compound & symmetry & system & measured & method & remark & result \\
\hline
orthorhombic Hg6Cd2Sr & No. 71 & - & - & HSE06 & - & DOS within ~0.2 eV of EF 0.308 states/eV per atom \\
monoclinic Ga2Mn2Y2B & No. 12 & +1% (100) biaxial strain, out-of-plane dimension fixed & - & r2SCAN & - & nearest-neighbor distance averaged over all atoms 2.299 angstrom; minimum first-shell distance around Ga 2.457 angstrom; longest center-to-vertex distance in the Ga coordination polyhedron 2.604 angstrom \\
trigonal PtCo6Ge4 & No. 156 & (0001)-plane biaxial strain: +3% & - & r2SCAN & doubtful: this method may have relaxed the cell to another structure than the given one & net magnetization 0.74 μB/atom \\
tetragonal Ca2SrBaS8 & No. 89 & - & - & r2SCAN & - & calculated smallest valence-to-conduction band gap at the same k-point 1.793 eV \\
monoclinic C2H6Mg & No. 14 & - & - & LDA & - & calculated E_gap 3.56 eV \\
triclinic C12H10Cl2HgN2O4 & No. 2 & at 1 GPa & C12H10Cl2HgN2O4 (P-1) at ambient pressure: volume 11.63 Å³/atom (298 K, diffraction) & PET-MAD-S 1.6+D3(BJ) (machine-learned potential) & - & mean atomic volume 10.4 Å³/atom \\
tetragonal IrLa2O5 & No. 87 & at 7.5 GPa & - & r2SCAN & - & DOS within ~0.4 eV of EF 0.561 states/eV per atom \\
tetragonal Co4La2GeSb3 & No. 115 & - & - & SevenNet-0 (machine-learned potential) & - & C44 31.78 GPa; Poisson's ratio (Hill) 0.382; longitudinal sound speed in the polycrystalline material 4.295 km/s; shear sound speed (polycrystalline) 1.879 km/s; θD from elastic constants 235.5 K \\
cubic AlAuPdHf & No. 216 & - & - & MACE-MPA-0 (machine-learned potential) & - & lowest q = 0 optical phonon frequency ν_opt (minus sign if imaginary) 73.39 cm⁻¹ \\
orthorhombic NiIrSr & No. 74 & - & - & r²SCAN-L & doubtful: it includes the strain energy of another functional's geometry & enthalpy of formation -0.22 eV per atom \\
tetragonal Zn2Hg2S3Te & No. 99 & - & - & r2SCAN & - & enthalpy of formation -0.27 eV per atom \\
ZrS & P4/nmm & +2% uniaxial strain along [100] & - & PBEsol & - & DOS within ~0.2 eV of EF 0.655 states/eV per atom; mean carrier speed at the Fermi energy 5.042 10⁵ m/s; energy relative to the unstrained structure 1.620 meV atom⁻¹; tension-positive uniaxial stress 1.800 GPa \\
orthorhombic InCuSbS4 & No. 74 & - & - & SevenNet-0 (machine-learned potential) & - & G_VRH 18.04 GPa; Hill Young's modulus EH 49.39 GPa; Poisson's ratio (Hill) 0.369; longitudinal sound speed in the polycrystalline material 4.339 km/s; shear sound speed (polycrystalline) 1.975 km/s; θD from elastic constants 236.7 K \\
orthorhombic TaGaCa4O8 & No. 65 & - & - & r2SCAN & - & effective mass of electrons 1.30 m₀ \\
hexagonal SrNaSb & No. 194 & uniaxial strain ∥ [1-100]: +1%, transverse dimensions constant & - & LDA & - & calculated E_gap 0.00 eV \\
Sr2YTaO6 & P21/c & - & - & r2SCAN & - & lattice constant a 5.816 angstrom; lattice parameter b 5.889 angstrom; cell parameter along the c axis 10.08 angstrom; D_calc 6.354 g/cm3; nearest-neighbor distance averaged over all atoms 2.128 angstrom; conventional unit-cell parameter β 125.0 degrees \\
monoclinic WMoSb3 & No. 8 & at 1 GPa & - & PBEsol & - & mean atomic volume 20.6 Å³/atom \\
monoclinic Mg2SrF6 & No. 12 & - & - & HSE06 & - & calculated E_gap 9.16 eV \\
tetragonal Cu2SrGeS4 & No. 121 & same cell size and shape as CaCu2GeS4 & unstrained Cu2SrGeS4 (trigonal): band gap 2.8 eV & rSCAN & - & calculated E_gap 1.64 eV \\
tetragonal Al2CuNi & No. 123 & (001)-plane biaxial strain: -1% & - & TM & - & calculated E_gap 0.00 eV \\
tetragonal Pt6MnCr & No. 123 & - & - & PBEsol & - & mean atomic volume 14.5 Å³/atom \\
cubic In2Fe6N & No. 225 & - & - & MACE-MPA-0 (machine-learned potential) & - & lowest q = 0 optical phonon frequency ν_opt (minus sign if imaginary) 77.26 cm⁻¹ \\
FeAu3F7 & Cmmm & - & - & r2SCAN & - & mean atomic volume 16.2 Å³/atom \\
NiCO3 & R-3c & +2% uniaxial strain along [1-100] & - & PBEsol & not the ground state & net magnetization 0.40 μB/atom \\
BaFeS2O8 & P-3m1 & -0.75% uniaxial strain along [0001] & - & HSE06 & - & net magnetization 0.33 μB/atom \\
HfRh4Ag2Si & P4/mmm & on the lattice of HfRh4Zn2Si & - & HSE06 & - & DOS within ~0.2 eV of EF 0.349 states/eV per atom; G_VRH 69.10 GPa; Hill Young's modulus EH 191.7 GPa; C11 372.9 GPa; C12 202.6 GPa; C13 269.6 GPa \\
rhombohedral NiAuF6 & No. 148 & - & - & MS0 & - & net magnetization 0.12 μB/atom \\
tetragonal W7Al & No. 123 & - & - & HSE06 & - & DOS within ~0.2 eV of EF 0.380 states/eV per atom \\
monoclinic AgCoLa2 & No. 11 & +1.5% [010] uniaxial strain & - & PBEsol & - & calculated E_gap 0.00 eV \\
TiWIr6 & P-6m2 & - & - & PBEsol & - & mean atomic volume 14.2 Å³/atom \\
trigonal Sn2FeBa3O9 & No. 164 & at 10 GPa & - & AM05 & - & DOS within ~0.4 eV of EF 0.223 states/eV per atom; electron spin polarization in an energy window around EF -22.79 %; maximum atom-resolved spin moment 3.114 μB \\
LiEuBi & P63/mmc & on the lattice of LiBaBi & - & r2SCAN & - & electron spin polarization in an energy window around EF 99.90 %; maximum atom-resolved spin moment 6.616 μB \\